Simulation summary

intermetallic Ti₂Be₃Ga in R3̄m, no spin | r²SCAN | cell volume per atom: 12 Å3/atom
yttrium hafnium niobium oxide (YHfNbO₆) in P1̄ | GGA-PBE | formation energy: -3.2 eV atom⁻¹
LaSbSiO₆ in P312 | QSGW | smallest direct gap from quasiparticle self-consistent GW: 8.02 eV
yttrium magnesium niobium oxide (YMg₂NbO₆) in R3 | r²SCAN | total magnetic moment per atom: 0.0 Bohr magnetons per atom
actinium iron molybdenum oxide (AcFeMoO₆) in P4/nmm | r2SCAN+U | formation energy: -2.5 eV atom⁻¹
barium magnesium phosphide (BaMg₂P₂) in P3̄m1 | derived from diffusion Monte Carlo on cohesion (with LDA's fixed nodes, against r2SCAN+rVV10) | decrease in E_coh on going to DMC: 0.24 eV atom⁻¹
chalcopyrite AgFeSe2 in I-42d | r2SCAN+rVV10 | total magnetic moment per atom: 0.0 Bohr magnetons per atom
BaZnO2 in P4/mmm | r²SCAN | density: 6.18 g/cm3 | energy above the convex hull of competing phases: 227 meV/atom | cohesive energy per atom: 4.33 eV atom⁻¹
sodium tetrathiotantalate in P4̄2₁c | HSE | calculated band gap: 3.1 eV
potassium chromium vanadium fluoride (K₂CrVF₆) in Fm3̄m | r²SCAN | density: 3.46 g/cm3 | cohesive energy per atom: 4.48 eV atom⁻¹
sodium monoxide in Fm3̄m | a fit to the RPA's screening (on r2SCAN's bands) | inverse screening length: 1.17 Å⁻¹
ordered RbFe₂Se₁.₅S₁.₅ in Pm | HSE | maximum on-site magnetic moment: 3.50 μ_B | saturation magnetisation μ_0M_s: 0.00 T | ferromagnetic stabilization energy relative to the lowest competing magnetic order: -332 meV per magnetic atom
Co₂O₅As in C2/c | r2SCAN+U | cell volume per atom: 12 Å3/atom
rubidium strontium calcium chloride (RbSrCaCl₅) in P2₁/c | r2SCAN+rVV10 | cell volume per atom: 26 Å3/atom
TcVLaSrO₆ in Pc | r2SCAN+U | cell volume per atom: 12 Å3/atom
Pb2MnO4 in Fmm2 | r2SCAN+rVV10 | cell volume per atom: 13 Å3/atom [experimental value: Pb2MnO4 (P-421c): volume 14.98 Å³/atom (diffraction)]
intermetallic Zr₄Cu₃ in R3̄m | r²SCAN | cell volume per atom: 18 Å3/atom
intermetallic Ni₄Be₂Al₃ in I4/mmm | r²SCAN | density: 5.76 g/cm3 | energy above the convex hull of competing phases: 28 meV/atom | cohesive energy per atom: 4.65 eV atom⁻¹ | density of states at the Fermi level: 0.38 per eV per atom
KNaCaPb in F-43m | r²SCAN | density: 4.07 g/cm3 | energy above the convex hull of competing phases: 43 meV/atom | cohesive energy per atom: 2.05 eV atom⁻¹
actinium nickel cobalt oxide (Ac₂NiCoO₆) in R3̄ | PBE+U | formation energy: -2.4 eV atom⁻¹
ordered In₀.₇₅Ga₀.₂₅Br in Pmma | HSE | calculated direct band gap: 1.63 eV
Sc2(SO4)3 in R32 | GGA-PBE | total magnetic moment per atom: 0.0 Bohr magnetons per atom
cesium gold telluride (CsAu₃Te₂) in P3̄m1 | r2SCAN+rVV10 | formation energy: -0.4 eV atom⁻¹
Na4HgSb2 in R-3m | r2SCAN+rVV10 | formation energy: -0.4 eV atom⁻¹